{"compound": "beta-tridymite SiO2", "space_group": "P63/mmc", "method": "HSE06@PBE", "calculated minimum direct energy gap [eV]": 7.190, "lab value": "SiO2 (P42/mnm): optical gap 8.75 eV (single crystal, 290 K, optical absorption threshold)"}
{"compound": "rock salt tin antimonide", "system": "-0.5% uniaxial strain along [001]", "method": "MACE-MPA-0 (machine-learned potential)", "V/N [Å^3/atom]": 29.2, "lab value": "unstrained SnSb (Fm-3m): volume 28.79 Å³/atom (diffraction)"}
{"compound": "Al1 Fe1 Mn1 Sb1", "space_group": "P21", "method": "GGA-PBE", "average DOS within approximately ±0.2 eV of the Fermi level [states/eV per atom]": 0.777, "spin polarization around the Fermi energy [%]": -55.44, "max. atomic spin moment ms [Bohr magnetons]": 2.383}
{"compound": "Bi5 Li1 O18 V4", "space_group": "Cm", "method": "PBE+U", "magnetic moment per atom [Bohr magnetons per atom]": 0.00}
{"compound": "ordered Hf0.5Zr0.5O2", "space_group": "P-4m2", "system": "+1.5% biaxial strain in the (001) plane", "method": "GGA-PBEsol", "minimum optical phonon frequency ω_min at the Γ point (imaginary modes negative) [cm^-1]": 53.45, "relative permittivity εr (electronic contribution, averaged over directions)": 5.385}
{"compound": "ordered Sc0.5In0.5N", "space_group": "R3m", "method": "PET-OMat-S+D3(BJ) (machine-learned potential)", "remark": "without LO-TO splitting", "highest phonon wavenumber at q = 0 (without LO–TO splitting) [cm^-1]": 582}
{"compound": "ordered AlP0.2As0.8", "space_group": "I-4", "system": "-3% biaxial strain in the (001) plane", "method": "PET-OMat-S+D3(BJ) (machine-learned potential)", "remark": "without LO-TO splitting", "highest phonon wavenumber at q = 0 (without LO–TO splitting) [cm^-1]": 438}
{"compound": "Ga1 N3 Sc1 Y1", "space_group": "Cm", "system": "+1.5% biaxial strain in the (001) plane", "method": "GGA-PBEsol", "elastic strain energy [meV/atom]": 5.675, "average in-plane normal stress (+ tensile, − compressive) [GPa]": 5.097}
{"compound": "Al1 Ga1 In1 P3", "space_group": "Imm2", "system": "+2% biaxial strain in the (001) plane", "method": "GGA-PBE", "V/N [Å^3/atom]": 23.0}
{"compound": "one-dimensional long-period superstructure PdCu3", "space_group": "P4/mmm", "system": "at 4.5 GPa", "method": "MEAM (force field)", "V/N [Å^3/atom]": 11.7, "lab value": "PdCu3 (P4mm) at ambient pressure: volume 12.61 Å³/atom (diffraction)"}
{"compound": "GaS", "system": "sheet, +1.2% biaxial strain in its plane", "method": "GGA-PBE", "remark": "without LO-TO splitting", "highest phonon wavenumber at q = 0 (without LO–TO splitting) [cm^-1]": 349}
{"compound": "Cr1 La3 O8 Pb1", "space_group": "Cmcm", "method": "PBE+U", "lattice parameter a [Å]": 5.883, "unit-cell parameter b [Å]": 18.21, "lattice constant c [Å]": 7.962}
{"compound": "zirconium trichloride (ZrCl3)", "space_group": "P63/mcm", "method": "PBE+D3(BJ)", "lattice parameter a [Å]": 6.332, "lattice constant c [Å]": 6.008, "crystallographic density Dx [g/cm3]": 3.146, "mean nearest-neighbor separation [Å]": 2.544, "lab value": "a = 6.384, c = 6.134 Å (β); ZrCl3 (phase not stated): density 3 g/cm³ (291 K)"}
{"compound": "PbSrHf2O6", "space_group": "P-6m2", "method": "GGA-PBEsol", "formation energy per atom [eV/atom]": -2.62}
{"compound": "F2 H1 In1", "space_group": "P4/mmm", "system": "-2.4% biaxial strain in the (001) plane, other dimensions held", "method": "GGA-PBEsol", "hole conductivity effective mass (directional harmonic mean) [m0]": 0.551, "elastic strain energy [meV/atom]": 16.13, "average in-plane normal stress (+ tensile, − compressive) [GPa]": -6.969}
{"compound": "rock-salt LuBi", "space_group": "Fm-3m", "system": "-0.8% uniaxial strain along [111]", "method": "WC", "average DOS within approximately ±0.2 eV of the Fermi level [states/eV per atom]": 0.151, "⟨vF⟩ [10⁵ m/s]": 7.809, "elastic strain energy [meV/atom]": 0.385, "σ (uniaxial, tension positive) [GPa]": -0.536}
{"compound": "O8 Si1 Sn2 Zr1", "space_group": "C2/m", "method": "GW (G0W0 from PBE)", "calculated band gap [eV]": 3.72}
{"compound": "B4 In2 N3 P3", "space_group": "Amm2", "method": "HSE06@PBE", "calculated band gap [eV]": 1.26}
{"compound": "Rb2Ag2SiGeO6", "space_group": "C2", "method": "GGA-PBEsol", "Rb-site bond distance averaged over the first neighbor shell [Å]": 2.856}
{"compound": "Al3 Nd1 Ni1 Pd1", "space_group": "P63/mmc", "system": "-0.5% biaxial strain in the (0001) plane", "method": "GGA-PBEsol", "V/N [Å^3/atom]": 16.8}
{"compound": "Cr2 O10 P2 Rh1", "space_group": "P21/c", "method": "r²SCAN", "magnetic moment per atom [Bohr magnetons per atom]": 0.33}
{"compound": "ordered InP0.5Sb0.5", "space_group": "P-4m2", "system": "+1.2% shear strain between [100] and [001]", "method": "PET-OMat-S (machine-learned potential)", "remark": "without LO-TO splitting", "highest phonon wavenumber at q = 0 (without LO–TO splitting) [cm^-1]": 264}
{"compound": "N2 Nb1 Ru1", "space_group": "P2/m", "method": "DFT-LDA", "crystallographic density Dx [g/cm3]": 9.409, "mean nearest-neighbor separation [Å]": 2.098, "lattice parameter a [Å]": 4.803, "unit-cell parameter b [Å]": 3.159, "lattice constant c [Å]": 7.777, "angle β between the conventional lattice vectors a and c [°]": 95.11}
{"compound": "Zr4NbO10", "space_group": "Immm", "method": "SevenNet-l3i5 (machine-learned potential)", "V/N [Å^3/atom]": 11.3}
{"compound": "AuBS2", "space_group": "P3m1", "method": "r²SCAN", "V/N [Å^3/atom]": 16.2}
{"compound": "ordered Hf0.8Zr0.2N", "space_group": "R-3m", "system": "at 6 GPa", "method": "PET-OMat-S (machine-learned potential)", "V/N [Å^3/atom]": 11.5}
{"compound": "NbWO4", "space_group": "Cmmm", "method": "LAK", "average DOS within approximately ±0.2 eV of the Fermi level [states/eV per atom]": 0.485}
{"compound": "ordered Cd0.2Zn0.8Se0.6Te0.4", "space_group": "R3m", "method": "SevenNet-l3i5 (machine-learned potential)", "formation energy per atom [eV/atom]": -0.57}
{"compound": "Mg1 Pb1 Te4 Zn2", "space_group": "P-4m2", "method": "SCAN", "hole conductivity effective mass (directional harmonic mean) [m0]": 0.672}
{"compound": "PbSnTe2", "space_group": "P4/mmm", "system": "-0.75% uniaxial strain along [100]", "method": "GGA-PBEsol", "minimum optical phonon frequency ω_min at the Γ point (imaginary modes negative) [cm^-1]": 18.04}
{"compound": "ordered Sn0.5Ge0.5S0.25Se0.75", "system": "2D sheet", "method": "HSEsol", "remark": "doubtful", "ionization potential (IP) [eV]": 4.50}
{"compound": "SnTe", "system": "sheet, +1.5% uniaxial strain in its plane, at right angles to a shortest lattice vector, other dimensions held", "method": "GGA-PBEsol", "mean nearest-neighbor separation [Å]": 2.881, "thickness between the outermost atoms [Å]": 3.118, "d_min(Sn–first shell) [Å]": 2.881, "maximum distance from Sn to its first-shell neighbors [Å]": 3.198}